compound & space group & case & theory & remark & result & expt. \\
\hline
LiPr3Rh3 & Cmcm & - & r²SCAN & 4f moments left out & net spin moment 0.00 Bohr magnetons per atom & - \\
triclinic Cu$_{16}$Ga$_{15}$AlTe$_{16}$S$_{16}$ & P1 & - & r2SCANh & - & calculated band gap 1.65 eV & - \\
trigonal Na$_{2}$Sn$_{4}$O$_{9}$ & P-3c1 & (10-10) surface plane & r²SCAN & - & semilocal ionization energy 5.53 eV; semi-local DFT electron affinity (EA) 3.10 eV & - \\
rhombohedral NdAlO$_{3}$ (neodymium aluminate) & R-3c & - & r²SCAN & - & average volume per atom 10.6 Å³ per atom & volume = 10.69 Å³/atom (diffraction) \\
MgAl2S4 & R-3m & - & rev-vdW-DF2 & - & average volume per atom 20.7 Å³ per atom & MgAl2S4 (Pnma): volume = 19.10 Å³/atom (diffraction) \\
cinnabar-type mercury selenide & P3$_{2}$21 & $\mathrm{As_{Se}}$ & r2SCAN+rVV10, against HSE06's band edges & - & deepest defect energy level (above the VBM or below the CBM, whichever is closer) 0.48 eV; defect donor level below the conduction band edge 0.94 eV; acceptor ionization energy ΔE$_{A}$ from the valence band edge 0.48 eV; classical capture barrier height in the configuration coordinate diagram 0.49 eV; acceptor-related emission peak energy 0.73 eV & - \\
4H-SiC & P63mc & As on Si's site & a hydrogen-like model (on r2SCAN's band mass) & a hydrogen-like estimate & defect donor level below the conduction band edge 0.05 eV; deepest defect energy level (above the VBM or below the CBM, whichever is closer) 0.05 eV & - \\
rhombohedral CdGaSbTe & R3m & (01-18) surface plane & r²SCAN & - & surface formation energy 0.37 J m-2 & - \\
Hf4CN & I41md & - & PBEsol & - & B$_{0}$ 195 GPa & - \\
monoclinic Ca$_{2}$Nb$_{3}$O$_{8}$ & C2/m & - & r²SCAN & - & mass per unit volume 4.67 g/cc; formation energy with respect to competing phases 103 meV atom⁻¹; E$_{coh}$ 6.53 eV per atom & - \\
rhombohedral CdGa$_{2}$SnO$_{6}$ & R3 & - & r²SCAN & - & E$_{form}$ -1.80 eV per atom & - \\
C6O3N6 & P63/m & - & r2SCAN+rVV10 & - & modulus of rigidity (G) 7 GPa; elastic modulus 17 GPa & - \\
cubic AgIn$_{5}$S$_{8}$ & - & - & r2SCAN+rVV10 & - & calculated band gap 0.47 eV & AgIn5S8 (alloy, Fd-3m): band gap = 1.9 eV (20 K, optical absorption edge) \\
tetragonal CuInSnSe$_{4}$ & I-4 & - & HSE06 & - & net spin moment 0.00 Bohr magnetons per atom & - \\
tetragonal Sr$_{2}$Ta$_{8}$O$_{11}$ & I4/mmm & $\mathrm{He_{i}}$ & r²SCAN & - & binding energy for single-He insertion -1.32 eV; partial atomic volume of a single added He atom 3.8 Å³; ΔM$_{tot}$ of the cell on adding one He atom 0.00 μ_B & - \\
Pr2FeRuSi2 & P-4m2 & (001) surface & RPBE & - & E$_{ads}$(H) from RPBE -0.143 eV; CO adsorption energy (RPBE) -1.09 eV; E$_{ads}$(H) − E$_{ads}$(CO) (RPBE) 0.95 eV & - \\